Computed values

PBE run on Ba2ZrTiO6 (P4mm) finished: mean atomic volume = 14.2 A^3/atom
WC run on TiHfLaKO6 (No. 216) finished: mean atomic volume = 12.7 A^3/atom
PBEsol run on Ru3LaSi2 (No. 191) finished: mean atomic volume = 16.3 A^3/atom [experimental value: Ru3LaSi2 (P63/m): volume = 16.55 Å³/atom (diffraction)]
PBE run on InGaAl2N4 (P1) finished: mean atomic volume = 12.2 A^3/atom
PBE run on MoGeO4 (No. 65) (remark: not the ground state) finished: mean atomic volume = 10.6 A^3/atom
PBEsol run on In4NPAs2 (R3m) finished: mean atomic volume = 24.1 A^3/atom
PBEsol run on tetragonal TiPbO3 (No. 99) finished: mean atomic volume = 12.6 A^3/atom [experimental value: volume = 12.63 Å³/atom (diffraction)]
PET-MAD-S 1.6+D3(BJ) (machine-learned potential) run on rhombohedral BiI3 (No. 148) finished: mean atomic volume = 42.3 A^3/atom [experimental value: volume = 42.23 Å³/atom (diffraction)]
PBE run on delta-TiH2 (No. 225) finished: mean atomic volume = 7.2 A^3/atom [experimental value: volume = 7.25 Å³/atom (diffraction)]
PBEsol run on sinoite (Si2N2O) finished: mean atomic volume = 12.0 A^3/atom [experimental value: volume = 11.76 Å³/atom (diffraction)]
r²SCAN+D3(BJ) run on Cu3Au-type Rh3Hf finished: mean atomic volume = 14.8 A^3/atom [experimental value: volume = 14.96 Å³/atom (diffraction)]
r²SCAN+D3(BJ) run on In3Se2S (No. 8) finished: mean atomic volume = 28.5 A^3/atom
PBE run on Mo2TaN3 (No. 155) finished: mean atomic volume = 10.5 A^3/atom
MACE-MPA-0+D3(BJ) (machine-learned potential) run on Na3LiC2O6 (Cm) finished: mean atomic volume = 11.5 A^3/atom
MACE-MPA-0 (machine-learned potential) run on BiS2 (No. 12) finished: mean atomic volume = 25.8 A^3/atom
r2SCAN run on Mg3CdO4 (Pm-3m) finished: mean atomic volume = 10.6 A^3/atom
LDA run on Pt5PdGe3 (No. 38) finished: mean atomic volume = 14.9 A^3/atom
PW91 run on Zn2CdMgO4 (No. 6) finished: mean atomic volume = 13.2 A^3/atom
PBEsol run on Be2HgCdS4 (No. 156) finished: mean atomic volume = 19.2 A^3/atom
MACE-MPA-0 (machine-learned potential) run on SnTaBa2O6 (No. 225) finished: mean atomic volume = 15.4 A^3/atom
PET-OMat-S (machine-learned potential) run on HfTi5N6 (C2/m) finished: mean atomic volume = 10.0 A^3/atom
SevenNet-l3i5 (machine-learned potential) run on ZnSe finished: mean atomic volume = 23.6 A^3/atom [experimental value: volume = 22.76 Å³/atom (diffraction)]
PET-OMat-S (machine-learned potential) run on marcasite FeTe2 (No. 58) finished: mean atomic volume = 21.3 A^3/atom [experimental value: volume = 21.44 Å³/atom (diffraction)]
PET-OMAD-S (machine-learned potential) run on Au4AgSr (No. 65) finished: mean atomic volume = 20.6 A^3/atom
PBEsol run on rock-salt CaSe finished: mean atomic volume = 25.4 A^3/atom
PET-OMat-S (machine-learned potential) run on Ge5Si (Imm2) finished: mean atomic volume = 23.2 A^3/atom
PBEsol run on Si2GeN4 (No. 11) finished: mean atomic volume = 11.1 A^3/atom
PBE run on tetragonal TiSrO3 finished: mean atomic volume = 12.3 A^3/atom [experimental value: volume = 11.84 Å³/atom (diffraction)]
PBEsol+U run on ZrTiHf2O8 (No. 111) finished: mean atomic volume = 10.6 A^3/atom
PBEsol run on zinc-blende CdO finished: mean atomic volume = 16.3 A^3/atom [experimental value: CdO (Fm-3m): volume = 12.94 Å³/atom (diffraction)]
WC run on gamma-AlLiO2 finished: mean atomic volume = 10.6 A^3/atom [experimental value: volume = 10.52 Å³/atom (diffraction)]
PET-OMat-S (machine-learned potential) run on ZrGeO4 (No. 88) finished: mean atomic volume = 10.8 A^3/atom [experimental value: volume = 10.41 Å³/atom (diffraction)]